Calculated properties

Within DFT (PBEsol), RuO2 (P42/mnm) is found to have a phonon-limited basal-plane resistivity at room temperature of 39.18 uOhm cm, a c-axis resistivity due to electron-phonon scattering at room temperature of 40.54 uOhm cm, an EPC constant λ of 0.929 and an electronic mean free path ℓ at room temperature of 4.365 nm. In experiments on it, the resistivity is 35.2 μΩ cm (295 K) and the resistivity is 36 μΩ cm (along c, 295 K, AC four-probe).